Stillinger-Weber (force field) gives Zn2Hg2SSe2Te (Pmm2) a volume of 26 Å³ per atom.
rigid-ion Morse (force field) gives ordered Sn0.5Si0.5O2 (Cmmm) (-3% biaxial strain in the (001) plane) a volume of 10 Å³ per atom.
SOGGA gives CsTlO2 (R3m) a volume of 18 Å³ per atom.
r2SCAN gives SrCo2In2 (I4/mmm) a volume of 20 Å³ per atom.
LDA predicts that ZrNbAl6 (Cmmm) has a volume of 16 Å³ per atom.
PBEsol gives Ba2Ir2CuRhB4 (C222) a volume of 17 Å³ per atom.
r2SCAN gives YNiB2 (Amm2) (at 4 GPa) a volume of 13 Å³ per atom.
MACE-MPA-0 (machine-learned potential) predicts that MnGa4 (Im-3m) (at 8 GPa) has a volume of 16 Å³ per atom.
r2SCAN gives Ba3ZnCdSb4 (Cm) a volume of 35 Å³ per atom.
PBEsol gives NbAs (I41md) a volume of 17 Å³ per atom. In experiments on NbAs (I41md), the volume is 17.39 Å³/atom (diffraction).
PET-OMAD-S (machine-learned potential) predicts that Sc6AlSn (P4/mmm) has a volume of 21 Å³ per atom.
TPSS predicts that ZrNiCuAl (F-43m) has a volume of 14 Å³ per atom.
HSE06 predicts that ordered Cd0.25Zn0.25Hg0.5S0.25Te0.75 (Amm2) (-1.6% biaxial strain in the (001) plane) has a volume of 31 Å³ per atom.
r2SCAN gives baddeleyite-type NbNO (P21/c) (+1% biaxial strain in the (010) plane) a volume of 11 Å³ per atom. Experimentally, unstrained NbNO (P21/c) has a volume of 10.65 Å³/atom (diffraction).
PET-OMat-S (machine-learned potential) predicts that WTiCN (R3m) (at 7.5 GPa) has a volume of 10 Å³ per atom.
AM05 gives YCuSi (P-6m2) a volume of 18 Å³ per atom. In experiments on YCuSi (P63/mmc), the volume is 18.49 Å³/atom (diffraction).